Calculated properties

We ran PBEsol+D3(BJ) on montroydite (mercury monoxide) [Pnma] (remark: doubtful: it relaxed to a cell whose proportions differ from the given one's by over 8%) and found that its V/N is 14.3 Å³/atom. When it is measured, the volume is 16.07 Å³/atom (diffraction).

When Ni4In5Sn3 [P-43m] is calculated with LDA, the V/N is 18.6 Å³/atom.

We ran r2SCAN on Pb2Sn3HgTe6 [Cm] and found that its V/N is 32.5 Å³/atom.

When ordered Ta0.5Nb0.5Zn [P4/mmm] is calculated with PET-OMat-S (machine-learned potential), the V/N is 16.2 Å³/atom.

We ran r2SCAN on CaZn3Se3Te [R3m] and found that its V/N is 27.0 Å³/atom.

We ran r2SCAN on CuAsSe [P-3m1] and found that its V/N is 21.5 Å³/atom. Experiment gives CuAsSe (Pbcn) a volume of 21.29 Å³/atom (diffraction).

We ran BEEF-vdW on VHf2S2Se4 [C2] and found that its V/N is 24.8 Å³/atom.

When LiMgHgSb [F-43m] is calculated with PBEsol, the V/N is 21.2 Å³/atom.

We ran HSE06 on LaRhAs [P63/mmc] and found that its V/N is 21.8 Å³/atom. Measurements on LaRhAs (I41md) find a volume of 21.84 Å³/atom (diffraction).

When RbCdIrBr4Cl2 [C2] (+1.2% biaxial strain in the (100) plane) is calculated with r2SCAN, the V/N is 33.4 Å³/atom.

When SrWS4 [I41/a] is calculated with mBEEF, the V/N is 27.5 Å³/atom.

When vacancy-ordered double perovskite cesium hexabromoplatinate(IV) is calculated with PET-OMat-S (machine-learned potential), the V/N is 37.5 Å³/atom.

When ZrTaAg [P4/nmm] is calculated with SOGGA11, the V/N is 19.8 Å³/atom.

When TiSnS3Se [C2/m] is calculated with HSE06, the V/N is 22.6 Å³/atom.

When RbAgO2 [C2/c] is calculated with r²SCAN+D3(BJ), the V/N is 21.4 Å³/atom.

We ran HSE06 on BaPd2Sn2 [C2/m] and found that its V/N is 25.3 Å³/atom.

We ran MACE-MPA-0 (machine-learned potential) on Na2TaBiO6 [R3] (-1.6% biaxial strain in the (10-10) plane) and found that its V/N is 12.8 Å³/atom.

When MgPt2In [I4/mmm] is calculated with r²SCAN-L, the V/N is 16.8 Å³/atom.

When ordered Al0.5Ga0.5N [R3m] (-0.8% biaxial strain in the (0001) plane) is calculated with LDA, the V/N is 10.6 Å³/atom.

When Sr2CP2BrI [Cm] is calculated with r2SCAN, the V/N is 32.0 Å³/atom.

When Mg2C (magnesium methanide) [Fm-3m] is calculated with r²SCAN+D4, the V/N is 13.2 Å³/atom.

When AgCu3Al4 [Cmmm] is calculated with MACE-MPA-0 (machine-learned potential), the V/N is 14.3 Å³/atom.

We ran HSE06 on La2MgZnN [P4/mmm] and found that its V/N is 22.8 Å³/atom.

When CsRb2BiF6 [R3] is calculated with PBEsol+D3, the V/N is 21.5 Å³/atom.

When La2C2N4ClF [Pm] is calculated with vdW-DF2, the V/N is 16.2 Å³/atom.

When YTiRu2 [P4/mmm] is calculated with PET-OMat-S (machine-learned potential), the V/N is 17.1 Å³/atom.

When ZrGaAl [Pmma] is calculated with r2SCAN, the V/N is 17.9 Å³/atom.

We ran r²SCAN+SOC on V2In [I4/mmm] (-2% biaxial strain in the (001) plane) and found that its V/N is 15.5 Å³/atom.

When RbPdO6Br [P312] is calculated with PBEsol, the V/N is 15.3 Å³/atom.

When ordered W0.5Mo0.5Al [Pmmm] is calculated with LDA, the V/N is 14.7 Å³/atom.

When α-diarsenic triselenide (-2% uniaxial strain along [001]) is calculated with HSE06+D3(BJ), the V/N is 23.6 Å³/atom. As measured, unstrained As2Se3 (P21/c) has a volume of 25.93 Å³/atom (diffraction).

We ran PBEsol on TiNbMoCo [F-43m] and found that its V/N is 14.5 Å³/atom.